DFT results

1. indium aluminum gallium nitride (In₃Al₂GaN₆) (Cm, no. 8), Va_Al[0] center, vs. pure elements, 36 atoms/cell: PBEsol ΔEf 8.83 eV
2. magnesium zinc oxide (MgZn₂O₃) (Immm, no. 71): optB88-vdW (remark: doubtful: it includes the strain energy of another functional's geometry) formation energy -2.05 eV/atom
3. CdZnSSe (R3m): PBEsol formation energy -0.63 eV/atom
4. Pb₂SSe (P4mm, no. 99), Ag_Pb center (next to 2 S and 4 Se), 1 in every 16 substituted: PBEsol length of lattice vector a 4.209 Å, unit-cell parameter c 5.979 Å, mean distance between the dopant and its 6 nearest neighbours 2.910 Å, volumetric strain based on volume per atom -2.339 %
5. Ti-Co-Al compound Ti₃Co₄Al₅ (Pm, no. 6), Al_Ti[0] center (site 2 of 3), vs. pure elements, 24 atoms/cell: PBEsol ΔEf 0.70 eV
6. KNaSe (F-43m): LDA theoretical band gap 2.11 eV
7. Pt4Pd (C2/m): EAM (force field) bulk modulus K 283 GPa
8. SnBi2Se2Te2 (R3m), sheet, 1 layer: r2SCAN (remark: doubtful) VBM depth below vacuum 4.56 eV
9. GeSb₂SeTe₃ (R3m, no. 160): vdW-DF-cx (remark: without LO-TO splitting) highest Γ-point phonon frequency 181 cm-1
10. InBAlAs₃(100) (Imm2, no. 44), slab thickness = 5.7 Å: r2SCAN workfunction 4.72 eV
11. Hf-Ti compound HfTi (C2, no. 5), (100) surface, slab thickness = 14.4 Å: PBEsol workfunction 3.74 eV
12. LiI (Fm-3m), (001) surface, 14.8 Å film: HSE06@PBE VBM depth below vacuum 6.56 eV; vs experiment: LiI (Fm-3m): ionisation energy 7.3 eV (photoemission threshold)
13. HfO2, (100) film, about 10 Å thick, with Se for the outermost O: r2SCAN VBM depth below vacuum 6.00 eV
14. aluminium arsenide, (110)-cut slab, ca. 8 Å thick, outermost arsenic exchanged for antimony: LAK electron affinity χ 3.82 eV
15. hafnium zirconium sulfide (HfZrS₄) (C2/m, no. 12), two-dimensional crystal, 1 ML: PBE+D3(BJ) VBM depth below vacuum 6.36 eV
16. alpha-Mg3Bi2 (P-3m1): PBEsol length of lattice vector a 4.661 Å, unit-cell parameter c 7.316 Å; vs experiment: a = 4.67, c = 7.4 Å (anti-La2O3 type (D5_2))
17. PdAl2 (Fm-3m), (311) surface, 5.3 Å film: r2SCAN surface formation energy 1.68 J/m^2
18. γ-aluminum trihydride(010), slab thickness = 11.1 Å: PBE theoretical band gap 2.85 eV; vs experiment: bulk AlH3 (R-3c): optical gap 3.72 eV (powder, UV-vis diffuse reflectance absorption edge)
19. HfNbCN (P3m1, no. 156), W_Nb center, 11.1% W substitution: PW91 density of states within about 0.4 eV of the Fermi energy 0.218 states/eV per atom
20. Ti-Pt compound TiPt₃, (111)-cut slab, thickness t ≈ 9 Å: PBEsol workfunction 5.35 eV
21. Ti3AlC2 (P63/mmc), Mo substituting for Ti (3-fold site), 5.56% Mo: WC (remark: doubtful: the average over energy may be far from the value at the Fermi level itself, and can even change the other way) density of states within about 0.4 eV of the Fermi energy 0.326 states/eV per atom
22. Mg2ZnSi3N6 (Cm): PBE+D3 (remark: doubtful: it includes the strain energy of another functional's geometry) energy relative to the composition-weighted average of ZnSiN₂ and MgSiN₂ in their R3m forms -8.792 meV/atom
23. B2 CoAl (Pm-3m), (110) surface, 12.0 Å film: PBE density of states within about 0.2 eV of the Fermi energy 0.499 states/eV per atom
24. RbBS₃ (P2₁/c, no. 14): PBEsol average volume per atom 23.0 Å3/atom; vs experiment: volume 23.33 Å³/atom (diffraction)